Computed values

Q: What does DFT-PBEsol give for NbTaGe$_{2}$Si$_{2}$ in Cm, #8?
A: The density of states at the Fermi level is 0.285 states/eV per atom.

Q: What does DFT-PBEsol give for Al$_{2}$GaScO$_{6}$ in R3, #146 (ordered, space group R3, 38% unlike pairs)?
A: The average volume per atom is 9.5 Å³/atom.

Q: What does PW91 give for SnMg$_{6}$P in Amm2, #38 (remark: doubtful)?
A: The density of states within about 0.2 eV of the Fermi energy is 0.359 states/eV per atom.

Q: What does GFN1-xTB (tight binding) give for AlGaIn₆N₈ in P3m1, trigonal?
A: The single-crystal elastic constant C44 is 26.71 GPa.

Task: estimate the DFT-r2SCAN result for NiCoMo$_{2}$P$_{2}$ in P$\bar{6}$2m, #189 (at p = 6 GPa).
Answer: calculated energy band gap 0.00 eV

Q: What does MEAM (force field) give for CoPd in R-3m (+2.25% uniaxial strain along [0001], other dimensions held)?
A: The E$_{strained}$ − E$_{unstrained}$ is 10.66 meV atom⁻¹ and the uniaxial stress (tension positive) is 11.14 GPa.

Task: estimate the r²SCAN+D3(BJ)-ATM result for ordered Hf$_{0.5}$Ti$_{0.5}$O$_{2}$ in Pmc2$_{1}$, #26 (under biaxial strain of -0.75% in the (100) plane).
Answer: CBM effective mass 1.57 m_0

Q: What does PET-OMat-S+D3(BJ) (machine-learned potential) give for NbVO$_{5}$ in Pm, #6 (under biaxial strain of +0.8% in the (001) plane)?
A: The E$_{strained}$ − E$_{unstrained}$ is 1.301 meV atom⁻¹ and the average in-plane stress (σ$_{xx}$ + σ$_{yy}$)/2 (tensile > 0) is 1.972 GPa.

In the lab, RbI (Fm-3m) shows a highest zone-centre phonon of 76 cm⁻¹ (film, far-infrared transmission).
Task: estimate the DFT-PBEsol result for B2 RbI (remark: without LO-TO splitting).
Answer: highest Γ-point phonon frequency 62 cm^-1

Experiment gives unstrained NbNaS2 (P63/mmc) a volume of 17.81 Å³/atom (diffraction).
Task: estimate the DFT-PBE result for NbNaS$_{2}$ in P6$_{3}$/mmc, #194 (under biaxial strain of -2.25% in the (0001) plane).
Answer: average volume per atom 17.4 Å³/atom

Q: What does DFT-PBEsol give for Ga$_{2}$InScO$_{6}$ in P3m1, #156 (under biaxial strain of +1% in the (0001) plane)?
A: The a-axis length is 3.348 angstrom, the unit cell dimension c is 12.06 angstrom, the mass density is 5.604 g/cm³, the mean nearest-neighbour (NN) spacing is 2.021 angstrom, the shortest Sc–neighbor distance in the first coordination shell is 1.933 angstrom and the longest Sc–X distance (X = first-shell neighbor) is 2.129 angstrom.

Task: estimate the DFT-PBE result for Na2ClI in R-3m.
Answer: ΔH$_{f}$ -1.57 eV/atom

Task: estimate the PBE+U+D3(BJ)-ATM result for AlCu$_{2}$ScO$_{4}$ in P$\bar{3}$m1, #164.
Answer: elastic-constant Debye temperature T$_{D}$ 487.6 K

Q: What does Stillinger-Weber (force field) give for ordered Cd$_{0.8}$Hg$_{0.2}$S in Imm2, #44 (under biaxial strain of +1% in the (001) plane)?
A: The E$_{strained}$ − E$_{unstrained}$ is 1.713 meV atom⁻¹ and the average in-plane stress (σ$_{xx}$ + σ$_{yy}$)/2 (tensile > 0) is 1.094 GPa.

Task: estimate the DFT-PBE result for VPbO$_{3}$ in P4mm, #99.
Answer: largest atomic spin magnetic moment 0.925 μ_B

Task: estimate the DFT-r2SCAN result for SnAgPtSb in Pmn2$_{1}$, #31.
Answer: density of states within about 0.2 eV of the Fermi energy 0.461 states/eV per atom

Q: What does TPSS give for Al$_{2}$V$_{3}$N in P4$_{1}$32, #213 (remark: doubtful: it includes the strain energy of another functional's geometry)?
A: The ΔH$_{f}$ is -0.65 eV/atom.

Task: estimate the DFT (LDA) result for Pd$_{2}$NCl in P$\bar{4}$m2, #115.
Answer: single-crystal elastic constant C44 3.41 GPa, Poisson's ratio (Voigt–Reuss–Hill average) 0.434, longitudinal sound velocity v$_{l}$ (polycrystalline) 4.626 km s⁻¹, polycrystalline shear wave velocity 1.577 km s⁻¹ and elastic-constant Debye temperature T$_{D}$ 218.8 K

Q: What does DFT-PBEsol give for MgB$_{2}$ZrO$_{6}$ in R$\bar{3}$, #148 (under biaxial strain of -0.75% in the (0001) plane) (remark: doubtful)?
A: The CBM effective mass is 2.42 m_0.

Q: What does rVV10 give for In$_{2}$NP in P$\bar{6}$m2, #187 (remark: doubtful)?
A: The density of states within about 0.2 eV of the Fermi energy is 0.241 states/eV per atom.

Q: What does PET-OMAD-S (machine-learned potential) give for Co$_{2}$Mn in P$\bar{3}$m1, #164 (at p = 2.5 GPa)?
A: The average volume per atom is 9.9 Å³/atom.

Task: estimate the DFT-PBEsol result for ordered NiGe$_{0.25}$Si$_{0.75}$ in R3, #146 (under biaxial strain of -1% in the (0001) plane).
Answer: density of states within about 0.2 eV of the Fermi energy 0.366 states/eV per atom

Q: What does DFT-PBE give for Co$_{5}$Ru in P2/m, #10 (+0.5% uniaxial strain parallel to [010])?
A: The a-axis length is 4.388 angstrom, the b-axis lattice constant is 2.542 angstrom, the unit cell dimension c is 6.185 angstrom, the mass density is 9.529 g/cm³, the mean nearest-neighbour (NN) spacing is 2.491 angstrom and the shortest Co–neighbor distance in the first coordination shell is 2.465 angstrom.

Experimentally, Ti5Si3 (P63/mcm) has a band gap of 0 eV (metallic, no gap).
Q: What does rev-vdW-DF2 give for Ti5Si3 in I4/mcm?
A: The calculated energy band gap is 0.00 eV.

Q: What does MACE-MPA-0 (machine-learned potential) give for AlInO$_{3}$ in Cm, #8?
A: The modulus of rigidity (Hill average) is 38.99 GPa, the modulus of elasticity (Hill average) is 102.0 GPa, the Poisson's ratio (Voigt–Reuss–Hill average) is 0.308, the longitudinal sound velocity v$_{l}$ (polycrystalline) is 5.131 km s⁻¹, the polycrystalline shear wave velocity is 2.701 km s⁻¹ and the elastic-constant Debye temperature T$_{D}$ is 395.0 K.

Q: What does DFT-PBEsol give for a two-dimensional crystal of GeP (in-plane ε$_{xx}$ = ε$_{yy}$ = -1%)?
A: The CBM effective mass is 0.26 m_0.

When CuTi (P4/mmm) is measured, the volume is 14.08 Å³/atom (diffraction).
Task: estimate the MACE-MPA-0 (machine-learned potential) result for B2 CuTi in Pm$\bar{3}$m, #221 (starting from the CsCl-type structure).
Answer: average volume per atom 14.6 Å³/atom

Q: What does PET-OMat-S (machine-learned potential) give for TaVC$_{2}$ in I4$_{1}$/amd, #141?
A: The average volume per atom is 10.3 Å³/atom.

Q: What does DFT-r2SCAN give for Ba3WS6 in Fm-3m?
A: The a-axis length is 10.51 angstrom, the mass density is 4.506 g/cm³, the mean nearest-neighbour (NN) spacing is 2.689 angstrom, the shortest Ba–neighbor distance in the first coordination shell is 2.892 angstrom and the longest Ba–X distance (X = first-shell neighbor) is 3.726 angstrom.

Q: What does DFT-PBEsol give for SnCd$_{5}$S$_{2}$Se$_{4}$ in P3m1, #156?
A: The ΔH$_{f}$ is -0.49 eV/atom.

Q: What does WC give for orthorhombic CaH$_{2}$ (-2.4% biaxial strain parallel to (010), zero out-of-plane strain) (remark: doubtful)?
A: The m$_{h}$* (harmonic average over directions) is 2.694 m_0.

Task: estimate the DFT-PBEsol result for Rh$_{4}$CuCoO$_{8}$ in F$\bar{4}$3m, #216.
Answer: magnetic moment per atom 0.25 μ_B/atom